r2SCAN gives V₂NiPt₅ (P4/mmm, no. 123) a mean atomic volume of 14.2 Å3/atom. r2SCAN gives Ir₃Si₂ (P3̄m1, no. 164) (non-spin-polarized) a mean atomic volume of 14.1 Å3/atom. In experiments on Ta2O5 (Pmmm), the volume is 12.73 Å³/atom (diffraction). HSE06 gives Ta2O5 (P63/mmc) a mean atomic volume of 14.3 Å3/atom. r2SCAN+rVV10 gives Cs₃Hf₁₂N₁₆ (R3̄m, no. 166) a mean atomic volume of 14.7 Å3/atom.